Measurements on AgCdKS2 (alloy, P-3m1) find a band gap of 1.92 eV (diffuse reflectance). AgCdKS2 (P2/c) was studied in MS-PBEl, where its calculated widest gap near the Fermi level equals 2.398 eV and its calculated gap between filled and empty levels equals 2.398 eV.